InHfZr<sub>2</sub>N<sub>4</sub> (P2/m); SevenNet-l3i5 (machine-learned potential); polycrystalline shear modulus in the Voigt-Reuss-Hill approximation 85.38 GPa; Young's modulus E in the Hill approximation 226.3 GPa; VRH Poisson's ratio 0.325; longitudinal sound speed in the polycrystalline material 6.114 km s⁻¹; transverse acoustic velocity v<sub>T</sub> in polycrystalline form 3.112 km s⁻¹; Debye temperature from elastic constants 447.1 K
VCoGe (P6<sub>3</sub>mc); PET-OMat-S (machine-learned potential); polycrystalline shear modulus in the Voigt-Reuss-Hill approximation 47.40 GPa; Young's modulus E in the Hill approximation 127.5 GPa; energy difference ΔE with respect to the P4/nmm phase -209.6 meV per atom; VRH Poisson's ratio 0.345; longitudinal sound speed in the polycrystalline material 5.076 km s⁻¹; transverse acoustic velocity v<sub>T</sub> in polycrystalline form 2.471 km s⁻¹
CuAlF6 (P3); SevenNet-l3i5 (machine-learned potential); polycrystalline shear modulus in the Voigt-Reuss-Hill approximation 41.46 GPa; Young's modulus E in the Hill approximation 90.65 GPa; maximum phonon frequency at Γ (simulation cell) 630.8 cm^-1; energy difference ΔE with respect to the R-3 ordered configuration -21.36 meV per atom; VRH Poisson's ratio 0.093; longitudinal sound speed in the polycrystalline material 5.041 km s⁻¹
ZrPdPb (F-43m), on the lattice of TiPdPb; DFT-PBEsol; polycrystalline shear modulus in the Voigt-Reuss-Hill approximation 63.51 GPa; Young's modulus E in the Hill approximation 169.9 GPa; elastic modulus C<sub>11</sub> 251.4 GPa; elastic modulus C<sub>12</sub> 135.5 GPa; elastic modulus C<sub>44</sub> 67.53 GPa
Nb<sub>3</sub>C<sub>2</sub>N (Immm); PET-OMAD-S (machine-learned potential); polycrystalline shear modulus in the Voigt-Reuss-Hill approximation 152.4 GPa; Young's modulus E in the Hill approximation 388.1 GPa; VRH Poisson's ratio 0.273; longitudinal sound speed in the polycrystalline material 7.794 km s⁻¹; transverse acoustic velocity v<sub>T</sub> in polycrystalline form 4.353 km s⁻¹; Debye temperature from elastic constants 650.7 K
YPt<sub>2</sub>B<sub>2</sub>C (yttrium platinum borocarbide) (I4/mmm); PET-OMat-S (machine-learned potential); polycrystalline shear modulus in the Voigt-Reuss-Hill approximation 84.03 GPa; Young's modulus E in the Hill approximation 221.8 GPa; elastic modulus C<sub>11</sub> 294.4 GPa; elastic modulus C<sub>12</sub> 169.1 GPa; elastic modulus C<sub>13</sub> 139.4 GPa; elastic modulus C<sub>33</sub> 361.4 GPa
Zr4FeGa (P4/mcc); PET-OMat-S (machine-learned potential); polycrystalline shear modulus in the Voigt-Reuss-Hill approximation 39.46 GPa; Young's modulus E in the Hill approximation 104.2 GPa; elastic modulus C<sub>11</sub> 151.6 GPa; elastic modulus C<sub>12</sub> 85.84 GPa; elastic modulus C<sub>13</sub> 52.31 GPa; elastic modulus C<sub>33</sub> 186.1 GPa
β-nickel monoaluminide; EAM (force field); polycrystalline shear modulus in the Voigt-Reuss-Hill approximation 24.29 GPa; Young's modulus E in the Hill approximation 67.38 GPa; elastic modulus C<sub>11</sub> 104.1 GPa; elastic modulus C<sub>12</sub> 97.25 GPa; elastic modulus C<sub>44</sub> 65.40 GPa; VRH Poisson's ratio 0.387 [observed: shear modulus 71.5 GPa (polycrystal, 295 K), Young's modulus 184 GPa (293 K), C11 204.6 GPa (single crystal), C12 135.4 GPa (single crystal), C44 112 GPa (B2, single crystal, 298 K), Poisson's ratio 0.318 (ultrasonic pulse-echo)]
Ru<sub>4</sub>SiGe (Pmn2<sub>1</sub>); SevenNet-0 (machine-learned potential); polycrystalline shear modulus in the Voigt-Reuss-Hill approximation 40.63 GPa; Young's modulus E in the Hill approximation 115.2 GPa; VRH Poisson's ratio 0.418; longitudinal sound speed in the polycrystalline material 5.319 km s⁻¹; transverse acoustic velocity v<sub>T</sub> in polycrystalline form 2.000 km s⁻¹; Debye temperature from elastic constants 282.0 K
CrTaN2 (Cm); MACE-MPA-0 (machine-learned potential); polycrystalline shear modulus in the Voigt-Reuss-Hill approximation 146.5 GPa; Young's modulus E in the Hill approximation 370.0 GPa; maximum phonon frequency at Γ (simulation cell) 561.2 cm^-1; VRH Poisson's ratio 0.262; longitudinal sound speed in the polycrystalline material 6.407 km s⁻¹; transverse acoustic velocity v<sub>T</sub> in polycrystalline form 3.636 km s⁻¹
TaNbNiAl5 (Pmm2); MACE-MPA-0 (machine-learned potential); polycrystalline shear modulus in the Voigt-Reuss-Hill approximation 85.73 GPa; Young's modulus E in the Hill approximation 217.5 GPa; VRH Poisson's ratio 0.268; longitudinal sound speed in the polycrystalline material 6.526 km s⁻¹; transverse acoustic velocity v<sub>T</sub> in polycrystalline form 3.673 km s⁻¹; Debye temperature from elastic constants 490.4 K
Ti<sub>2</sub>CoCu (I4/mmm); PET-OMat-S (machine-learned potential); polycrystalline shear modulus in the Voigt-Reuss-Hill approximation 44.65 GPa; Young's modulus E in the Hill approximation 120.1 GPa; elastic modulus C<sub>11</sub> 187.3 GPa; elastic modulus C<sub>12</sub> 86.80 GPa; elastic modulus C<sub>13</sub> 115.8 GPa; elastic modulus C<sub>33</sub> 153.3 GPa